{"compound": "Na2LaYO4", "space_group": "No. 12", "system": "[100] axis strained uniaxially by -3%", "method": "DFT-r2SCAN", "lattice constant a [Å]": 10.85, "lattice constant b [Å]": 3.522, "lattice constant c [Å]": 6.191, "density [g/cm³]": 4.806, "mean distance to the nearest neighbour [Å]": 2.350, "shortest distance from La to its first shell of neighbours [Å]": 2.409}
{"compound": "ScIn2GaN4", "space_group": "Cm", "system": "at 5 GPa", "method": "DFT-PBEsol", "mean electron mass [electron masses]": 0.15}
{"compound": "GaB4N3As2", "space_group": "No. 160", "system": "same cell size and shape as GaB4N3P2", "method": "DFT-PBE", "computed band gap [eV]": 0.00}
{"compound": "Ce2SbBi", "space_group": "No. 166", "method": "DFT-PBEsol", "density [g/cm³]": 8.039, "mean distance to the nearest neighbour [Å]": 3.147, "lattice constant a [Å]": 4.466, "lattice constant c [Å]": 21.92, "mean distance from the Ce site to its 6 nearest neighbours [Å]": 3.160}
{"compound": "MgZnO2", "space_group": "Pmn21", "system": "+1.6% biaxial strain in the (001) plane, other dimensions held", "method": "rigid-ion Morse (force field)", "energy relative to the unstrained cell [meV/atom]": 5.747, "mean in-plane stress, positive in tension [GPa]": 4.678}
{"compound": "K2NiF4-type Rb2ZnF4", "method": "DFT-PBEsol", "remark": "doubtful", "hole mass (harmonic mean over directions) [m_e]": 1.234}
{"compound": "MgMn3S4", "space_group": "No. 115", "method": "DFT (LDA)", "hole mass (harmonic mean over directions) [m_e]": 1.728, "largest spin moment on one atom [μB]": 4.242}
{"compound": "In3PAs2", "space_group": "No. 44", "method": "DFT (LDA)", "energy of formation [eV per atom]": -0.21}
{"compound": "In4GaAlN6", "space_group": "No. 156", "method": "GFN1-xTB (tight binding)", "lowest optical phonon at the zone centre (negative if imaginary) [cm⁻¹]": 35.55}
{"compound": "MgCdB4C4", "space_group": "P2/m", "method": "DFT-PBE", "lattice constant a [Å]": 4.671, "lattice constant b [Å]": 2.779, "lattice constant c [Å]": 7.910, "density [g/cm³]": 3.687, "mean distance to the nearest neighbour [Å]": 1.754, "β of the conventional cell [°]": 91.02}
{"compound": "CoPt2NiAl4", "space_group": "No. 38", "system": "ε_biax = +1.5% in the (001) plane", "method": "DFT-r2SCAN", "volume [Å³ per atom]": 13.3}
{"compound": "Zn2SeTe", "space_group": "No. 156", "method": "DFT (LDA)", "bulk modulus [GPa]": 58}
{"compound": "HfCoPtSi2", "space_group": "No. 119", "method": "DFT-PBE", "density of states at the Fermi level [states/eV per atom]": 0.571}
{"compound": "L11 CuPt", "space_group": "No. 166", "method": "LAK", "energy of formation [eV per atom]": -0.22}
{"compound": "Li2SbTaO6", "space_group": "R3", "method": "DFT-PBE", "mean electron mass [electron masses]": 0.69}
{"compound": "BeAl", "space_group": "P-6m2", "system": "at 8 GPa", "method": "DFT-PBE", "density of states within about 0.2 eV of the Fermi level [states/eV per atom]": 0.384}
{"compound": "Co2PtNi", "space_group": "No. 65", "system": "[001] axis strained uniaxially by -2.25%", "method": "DFT-PBEsol", "lattice constant a [Å]": 5.051, "lattice constant b [Å]": 7.306, "lattice constant c [Å]": 2.523, "density [g/cm³]": 13.26, "mean distance to the nearest neighbour [Å]": 2.523, "shortest distance from Ni to its first shell of neighbours [Å]": 2.523}
{"compound": "MgZn5S6", "space_group": "P3m1", "method": "revPBE", "energy of formation [eV per atom]": -0.85}
{"compound": "NiSi", "space_group": "Pmmn", "method": "BLYP", "density of states within about 0.2 eV of the Fermi level [states/eV per atom]": 0.273, "mean Fermi velocity [10⁵ m/s]": 6.013}
{"compound": "NaOH", "space_group": "No. 57", "method": "SevenNet-0 (machine-learned potential)", "volume [Å³ per atom]": 10.1, "expt.": "NaOH (P21/m): volume = 10.98 Å³/atom (diffraction)"}
{"compound": "CdSbS2Br", "space_group": "C2/m", "method": "PET-OMAD-S (machine-learned potential)", "energy of formation [eV per atom]": -0.57}
{"compound": "InPS4", "space_group": "I-4", "method": "HSE03", "computed band gap [eV]": 3.20, "expt.": "band gap = 3.44 eV"}
{"compound": "Zr2Si3C3Sn2", "space_group": "No. 160", "method": "DFT-r2SCAN", "volume [Å³ per atom]": 17.3}
{"compound": "SiGe", "space_group": "No. 187", "system": "[11-20] axis strained uniaxially by -1.6%", "method": "GFN1-xTB (tight binding)", "energy relative to the unstrained cell [meV/atom]": 2.202, "uniaxial stress, positive in tension [GPa]": -1.903}
{"compound": "NaCl-type SnS", "method": "DFT-PBEsol", "volume [Å³ per atom]": 23.7, "expt.": "volume = 24.39 Å³/atom (diffraction)"}
{"compound": "InAlBi2", "space_group": "No. 216", "method": "MACE-MPA-0+D3(BJ) (machine-learned potential)", "bulk modulus [GPa]": 41}
{"compound": "B1 KCl", "method": "PET-OMat-S+D3(BJ) (machine-learned potential)", "energy of formation [eV per atom]": -2.23, "expt.": "formation enthalpy = -104.4 kcal/mol (from solid metal and gaseous halogen)"}
{"compound": "HfSnS4", "space_group": "No. 74", "method": "DFT-r2SCAN", "energy of formation [eV per atom]": -1.11}
{"compound": "Pd3Ni3GeSi2", "space_group": "No. 174", "system": "P = 12 GPa", "method": "DFT (LDA)", "density of states within about 0.2 eV of the Fermi level [states/eV per atom]": 0.231}
{"compound": "PbTaO3Se", "space_group": "No. 38", "method": "DFT-PBEsol", "energy of formation [eV per atom]": -1.61}
{"compound": "LaAl2B", "space_group": "P6222", "method": "PET-OMAD-S (machine-learned potential)", "volume [Å³ per atom]": 18.2}
{"compound": "hcp Zn", "space_group": "No. 194", "system": "P = 10 GPa", "method": "DFT-r2SCAN", "volume [Å³ per atom]": 13.2, "expt.": "Zn (P63/mmc) at ambient pressure: volume = 15.21 Å³/atom (diffraction)"}